Co₃Ni₂Si₁₀ [R3̄m] (uniaxially strained by -3% along [11̄00], zero transverse strain) was studied in r²SCAN, where its electronic density of states near the Fermi level (within about 0.4 eV) equals 0.202 states/eV per atom, its strain energy per atom equals 11.89 meV per atom and its uniaxial tensile stress (negative in compression) equals -10.46 GPa.
HfPtSi [Pnma] (under biaxial strain of +0.5% in the (001) plane) was studied in PBEsol (remark: without LO-TO splitting), where its highest Γ-point phonon frequency equals 392 cm⁻¹.
Ta₂MoVC₄ [C2/m] was studied in MACE-MPA-0 (machine-learned potential), where its lowest zone-centre optic mode frequency (negative when imaginary) equals 62.80 cm⁻¹.
Within optB88-vdW, ZrHfSiO₆ [P2] (P = 0.5 GPa) (remark: doubtful) is found to have an orientationally averaged effective hole mass (harmonic average) of 2.362 m0.
MnNBr [P6̄m2] (P = 3 GPa) was studied in rVV10 (remark: not the ground state), where its cell parameter a equals 3.489 Å, its cell length c equals 10.02 Å, its mass density equals 4.681 g/cc, its average distance from each atom to its closest neighbor equals 2.114 Å, its shortest Mn–X distance (X in the first shell) equals 2.117 Å and its distance from manganese to the furthest atom in its first coordination sphere equals 2.653 Å.
In₅AsSb₄ [R3m] was studied in PET-OMAD-S (machine-learned potential), where its mean atomic volume equals 33.3 Å^3/atom.
Cr2CoB [I-4] was studied in PBE, where its magnetic moment per atom equals 0.00 μ_B/atom.
Within r²SCAN, NaSn₃ [Pm3̄m] is found to have an E_f of -0.05 eV/atom.
GeSiO4 [Cmmm] (+1.5% uniaxial strain along [100]) was studied in GW (G0W0@PBE), where its computed lowest direct bandgap equals 5.431 eV.
Ga₄P₂AsSb [Cm] was studied in PBEsol, where its lowest zone-centre optic mode frequency (negative when imaginary) equals 50.04 cm⁻¹.
InAlO3 [P63/mmc] (+0.5% biaxial strain in the (0001) plane) was studied in GW (G0W0@PBE), where its computed lowest direct bandgap equals 4.358 eV.
Pt2Cu3 [P-3m1] was studied in SevenNet-0 (machine-learned potential), where its E_f equals 0.09 eV/atom.
Within rev-vdW-DF2, BN [Fmm2] is found to have a computed lowest direct bandgap of 4.482 eV. As measured, BN (hexagonal (h-BN), P63/mmc) has a smallest direct gap of 6.4 eV (film, 300 K, photocurrent spectroscopy).
Within GFN1-xTB (tight binding), hexagonal GaN is found to have a mean atomic volume of 13.0 Å^3/atom. Experiment gives it a volume of 11.52 Å³/atom (diffraction).
Within PBEsol, BaB₆ [Pm3̄m] (-3.6% (110) biaxial strain, out-of-plane dimension fixed) (remark: doubtful; without LO-TO splitting) is found to have a highest Γ-point phonon frequency of 1258 cm⁻¹.
Al₃PAsSb [P3m1] (P = 8 GPa) was studied in r²SCAN, where its orientationally averaged effective hole mass (harmonic average) equals 0.271 m0.